{"compound": "tantalum molybdenum nitride TaMoN", "space_group": "P4/nmm", "system": "-2% uniaxial strain along [001]", "method": "DFT-LDA", "DOS near EF (about ±0.2 eV) [states/eV per atom]": 0.282}
{"compound": "Ir2NiSn", "space_group": "P4/mmm", "method": "HSE06 hybrid DFT", "wavenumber of the lowest-lying optical phonon at the Brillouin zone centre (negative if imaginary) [cm⁻¹]": 98.21}
{"compound": "cadmium beryllium telluride Cd₃Be₅Te₈", "space_group": "R3m", "method": "r2SCAN meta-GGA", "computed lowest direct bandgap [eV]": 1.640}
{"compound": "intermetallic LiScInAl", "space_group": "Pmmm", "method": "r2SCAN meta-GGA", "mass per unit volume [g cm⁻³]": 4.133, "average nearest-neighbor distance ⟨dNN⟩ [Å]": 2.918, "cell length a [Å]": 3.657, "b [Å]": 4.548, "lattice parameter c [Å]": 4.678, "mean distance d_avg of the 12 nearest atoms from the Li site [Å]": 3.050}
{"compound": "Co3NiCu2", "space_group": "P4mm", "system": "+1% biaxial strain in the (001) plane", "method": "r2SCAN meta-GGA", "DOS near EF (about ±0.2 eV) [states/eV per atom]": 0.653, "spin polarization ratio near the Fermi energy [%]": -59.04, "maximum spin magnetic moment on a single atom [μB]": 1.938, "E(ε) − E(0) [meV atom⁻¹]": 1.590, "average in-plane stress (σxx + σyy)/2 (tensile > 0) [GPa]": 2.372}
{"compound": "C10H9ClN2O", "space_group": "P-1", "method": "CAM-B3LYP", "computed VBM–CBM gap [eV]": 7.0}
{"compound": "barium lead sulfide Ba₂PbS₃", "space_group": "P3̄m1", "system": "P3m1 order with 33% unlike pairs", "method": "RPA@r2SCAN", "total energy minus that of the P3̄m1 configuration in which 33% of pairs are unlike [meV atom⁻¹]": -0.058}
{"compound": "β-FeSi₂", "measured": "volume 12.54 Å³/atom (diffraction)", "method": "MACE-MPA-0 (machine-learned potential)", "volume per atom [Å³ per atom]": 13}
{"compound": "intermetallic V₆Cu₃Ag", "space_group": "Amm2", "system": "+2% biaxial strain in the (100) plane", "method": "r2SCAN meta-GGA", "cell length a [Å]": 4.231, "b [Å]": 4.387, "lattice parameter c [Å]": 14.51, "mass per unit volume [g cm⁻³]": 7.450, "average nearest-neighbor distance ⟨dNN⟩ [Å]": 2.539, "minimum first-shell coordination distance d_min of Ag [Å]": 2.561}
{"compound": "MgNbCo2", "space_group": "Fm-3m", "method": "PET-OMat-S (machine-learned potential)", "remark": "without LO-TO splitting", "highest-frequency Γ mode without LO–TO splitting [cm⁻¹]": 332}
{"compound": "intermetallic Mn₃Zn", "space_group": "R3̄m", "method": "DFT-LDA", "remark": "doubtful", "enthalpy of formation [eV/atom]": 0.1}
{"compound": "NaLaSn2O6", "space_group": "P4/mmm", "method": "HSEsol", "computed VBM–CBM gap [eV]": 3.2}
{"compound": "Ga₆AlN₃Sb₄", "space_group": "R3m", "method": "DFT (PBEsol)", "volume per atom [Å³ per atom]": 21}
{"compound": "Ge₂Te", "space_group": "C2/m", "method": "DFT (PBEsol)", "DOS near EF (about ±0.4 eV) [states/eV per atom]": 0.284}
{"compound": "HfZrTi₂Fe₂Ru₂", "space_group": "P4̄m2", "method": "r2SCAN-L", "remark": "doubtful: it includes the strain energy of another functional's geometry", "enthalpy of formation [eV/atom]": -0.5}
{"compound": "InAl4N2P3", "space_group": "R3m", "method": "HSE06 hybrid DFT", "computed VBM–CBM gap [eV]": 0.6}